## Co2AlSi2 in P-3m1, (0001) surface, 4.6 Å film
PBE results
work function: 5.10 eV

## YB2, (11-20) film, about 10 Å thick, with Hf for the outermost Y
r²SCAN results
work function: 4.26 eV

## β-brass (CuZn) in Pm-3m, No. 221, (110) surface plane, 14.7 Å film
PBEsol+D3(BJ) results
work function: 4.73 eV

## bct indium metal (001), 11.6 Å film
PBE+rVV10L results
work function: 4.00 eV
experiment: In (I4/mmm): work function 4.12 eV

## monoclinic CoNi2Al3 (010) in P2_1/m, No. 11, 6.0 Å film
LDA results
work function: 4.92 eV

## θ-TaN in P-6m2, (11-20) surface, 5.9 Å film
PBE results
work function: 4.38 eV
experiment: TaN (phase not stated): work function 4.3 eV (film, approximate, gate metal)

## AuCu3-type YSn3 in Pm-3m, (111) surface, 5.4 Å film
WC results
work function: 3.98 eV

## orthorhombic TiRuO4 (010) in Cmmm, No. 65, 6.7 Å film
r²SCAN results
work function: 5.80 eV

## PdAu, (11-20) film, about 8 Å thick, with Zn for the outermost Au
PBEsol results
work function: 4.70 eV

## orthorhombic TaW2Si6 (001) in Fmmm, No. 69, 13.8 Å film
LDA results
work function: 4.54 eV

## hexagonal tungsten mononitride (10-10) in P6_3mc, No. 186, 10.0 Å film
PBEsol results
work function: 4.90 eV
experiment: WN (phase not stated): work function 5 eV (capacitor top electrode material)

## orthorhombic ZrTiP2Cl2 in Pmm2, No. 25, sheet, 2 layers
LDA results
remark: doubtful
work function: 5.78 eV